NdPbSb3 (C2/m) by r2SCAN+rVV10 (remark: 4f moments left out) -> net magnetic moment μ 0.00 μB per atom
LiAl2B2 (R-3m) by GGA-PBE -> E_f -0.09 eV atom⁻¹
Zr2TiSe6 (P-3m1) by r2SCAN+D4 -> density ρ 5.23 g/cm3, E_compound − E_competing phases 20 meV per atom
Sm6O8(O2) (C2/m) by r²SCAN (remark: 4f levels left out) -> theoretical band gap 4.01 eV
RuVF6 (P-1) by r2SCAN+U -> volume 12.3 Å3/atom
LaCu4Fe3O12 (Im-3) by r²SCAN -> density ρ 6.27 g/cm3, E_compound − E_competing phases 84 meV per atom, cohesive energy E_c 4.74 eV atom⁻¹, DOS(E_F) 0.22 per eV per atom
sodium gadolinium sulfide (R-3m) by r2SCAN+rVV10 -> net magnetic moment μ 0.00 μB per atom [expt.: saturation moment per atom 1.8 μB (powder, 0.5 K, SQUID magnetometry)]
CaMgC (Pnma) by r²SCAN -> E_f 0.19 eV atom⁻¹
Fe3Co3As2S (P-62m) by GGA-PBE -> density ρ 8.23 g/cm3, E_compound − E_competing phases 135 meV per atom, cohesive energy E_c 4.44 eV atom⁻¹, DOS(E_F) 0.77 per eV per atom
UNi2Si2 (I4/mmm) by r²SCAN -> largest site-resolved magnetic moment 2.13 μB, saturation magnetization 0.00 T, abs((N_↑ − N_↓)/(N_↑ + N_↓)) at E_F 0.0 %, energy advantage of parallel spin alignment over the best alternative arrangement -102 meV per magnetic atom
CaVN2 (P21/m) by r²SCAN -> volume 12.5 Å3/atom
TiTaTe4 (P2/m) by r2SCAN+rVV10 -> net magnetic moment μ 0.00 μB per atom
LiMnAuGa (F-43m) by r²SCAN -> volume 15.0 Å3/atom
beta-GaAlO3 by r²SCAN -> E_compound − E_competing phases 2 meV per atom
CaGaGe (P63/mmc) by r²SCAN -> net magnetic moment μ 0.00 μB per atom
LiCrVTe3 (Cmc21) by r2SCAN+rVV10 -> largest site-resolved magnetic moment 3.26 μB, saturation magnetization 0.00 T, abs((N_↑ − N_↓)/(N_↑ + N_↓)) at E_F 0.0 %, energy advantage of parallel spin alignment over the best alternative arrangement -16 meV per magnetic atom